DFT results

formula; symmetry; system; experiment; method; remark; result
LiCr3O8; No. 12; -; -; r2SCAN+U; -; "maximum local magnetic moment 2.33 Bohr magnetons; magnetization 0.00 T; E(lowest non-FM order) − E(FM) -3 meV per magnetic atom"
PbV2O6; No. 62; -; band gap = 2.6 eV; HSE06; -; calculated E_gap 3.4 eV
NiReF6; No. 201; -; -; r2SCAN+U; -; "energy difference ΔE = E(AFM) − E(FM) with both states in the same structure -24.5 meV per magnetic atom; change in E_AFM − EFM per 1% volume expansion 2.11 meV per magnetic atom; excess volume ΔV/V of the FM configuration over the antiparallel configuration 1.48 %; FM/AFM ratio of local magnetic moment magnitudes 1.02; absolute change in the FM–AFM energy difference for a 1% volume increase 2.11 meV per magnetic atom; abs(ΔV/V) required for degeneracy of the parallel and antiparallel spin configurations 10.3 %"
CdZnNCl; P3m1; -; -; r2SCAN; -; mean atomic volume 20 Å3/atom
Ag4TeS; P21; -; -; r2SCAN+rVV10; -; enthalpy of formation -0.1 eV atom⁻¹
MnTa2O5F2; I-4m2; -; -; r2SCAN+U; -; enthalpy of formation -3.1 eV atom⁻¹
Fe2OBr4; No. 12; -; -; r2SCAN+rVV10; -; mean atomic volume 29 Å3/atom
tetragonal WO3; No. 130; -; WO3 (P21/c): density = 7.16 g/cm³, cohesive energy = 2439.8 kJ/mol (enthalpy of atomisation at 298.15 K); r2SCAN; -; "density ρ 7.11 g cm⁻³; energy above the convex hull of competing phases 5 meV/atom; cohesive energy (E_coh) 6.43 eV atom⁻¹"
LiMnF4; No. 14; -; -; G₀W₀@HSE06; -; "minimum direct quasiparticle gap within a single spin channel (G_0W_0, HSE06 starting point) 6.23 eV; spin splitting of the conduction band edge (HSE06+G0W0) 1.40 eV; bandgap from single-shot GW on top of HSE06 6.13 eV; VBM exchange splitting ΔEex (G₀W₀/HSE06) 2.61 eV"
Hf2Ti3Ni2Os3; Cmcm; -; -; r2SCAN; -; net magnetization 0.0 μB per atom
Ca2GdAs2; No. 166; -; -; r2SCAN; -; "density ρ 4.00 g cm⁻³; energy above the convex hull of competing phases 100 meV/atom; cohesive energy (E_coh) 4.08 eV atom⁻¹; N(EF) 0.22 per eV per atom"
LiMgCrF6; No. 102; -; -; r2SCAN+U; the magnetic order is undecided; "maximum local magnetic moment 2.42 Bohr magnetons; magnetization 0.37 T; E(lowest non-FM order) − E(FM) 0.0 meV per magnetic atom"
CsAu3Tl2As2; No. 166; -; -; r2SCAN+rVV10; -; "density ρ 9.84 g cm⁻³; cohesive energy (E_coh) 3.12 eV atom⁻¹"
calcite-type InBO3; -; -; bulk modulus = 158 GPa (synchrotron powder XRD in a diamond anvil cell at room temperature); PBE; -; bulk modulus K 150 GPa
ordered Mg0.5Zn0.5S; No. 26; -; -; HSE06; -; calculated E_gap 3.9 eV
Cu2HfCl4F2; No. 69; -; -; HSE06; -; calculated E_gap 2.1 eV
Mn2SbTe; No. 187; -; -; r2SCAN; the magnetic order is undecided; net magnetization 0.0 μB per atom
ScTaN2; R-3m; no spin; -; r2SCAN; -; "density ρ 9.74 g cm⁻³; cohesive energy (E_coh) 7.11 eV atom⁻¹; N(EF) 0.31 per eV per atom"
NpTc2; I41/amd; -; -; r2SCAN; -; enthalpy of formation -0.1 eV atom⁻¹
Mn2ZnGa; No. 123; -; -; r2SCAN; -; abs((N_↑ − N_↓)/(N_↑ + N_↓)) at EF 18 %
BaTi(BO3)2; No. 176; -; -; r2SCAN+rVV10; -; "density ρ 4.21 g cm⁻³; energy above the convex hull of competing phases 10 meV/atom; cohesive energy (E_coh) 6.78 eV atom⁻¹"
SrB4O7; No. 42; -; -; r2SCAN; -; "G 118 GPa; Young's modulus E 285 GPa"
SrVHO2; No. 123; -; -; r2SCAN fit to orders; -; "magnon bandwidth from energy mapping 179 meV; Curie–Weiss temperature ΘCW from exchange parameters fitted to magnetic orderings -551 K; magnon velocity from energy mapping 67.5 km/s"
double perovskite Ca2FeTaO6; -; -; -; r2SCAN+U; -; "maximum local magnetic moment 4.03 Bohr magnetons; magnetization 0.00 T; E(lowest non-FM order) − E(FM) -19 meV per magnetic atom"